Computed values

| compound | symmetry | case | experimental value | theory | remark | result |
|---|---|---|---|---|---|---|
| tetragonal Ti<sub>2</sub>MoCu | P4/mmm, no. 123 | - | - | HSE06 | - | volume per atom 15.2 Å^3/atom |
| orthorhombic LaGaO3 | Pnma | +1.2% shear strain between [100] and [010] | - | PBEsol | without LO-TO splitting | highest Γ-point phonon frequency 683 cm⁻¹ |
| trigonal In<sub>2</sub>Al<sub>2</sub>PAs<sub>3</sub> | P3m1, no. 156 | - | - | PBEsol | - | calculated E<sub>g</sub>^dir 0.739 eV |
| hexagonal GeTe (germanium monotelluride) | P6<sub>3</sub>/mmc, no. 194 | - | GeTe (Fm-3m): volume = 27.27 Å³/atom (diffraction) | MS0 | - | volume per atom 26.1 Å^3/atom |
| monoclinic LuAgSe<sub>2</sub> | P2/m, no. 10 | - | - | r2SCAN | - | volume per atom 25.4 Å^3/atom |
| tetragonal Ti<sub>2</sub>V<sub>2</sub>GeSi | P4mm, no. 99 | - | - | LDA | - | volume per atom 14.0 Å^3/atom |
| CsCdCl3 | P63/mmc | - | CsCdCl3 (hexagonal perovskite, P63/mmc): optical gap = 5.13 eV (nanostructure, diffuse reflectance UV-vis) | HSE06 | - | calculated band-gap energy 5.10 eV |
| orthorhombic Cu<sub>3</sub>Al<sub>5</sub> | Fmm2, no. 42 | - | - | LAK | - | calculated band-gap energy 0.00 eV |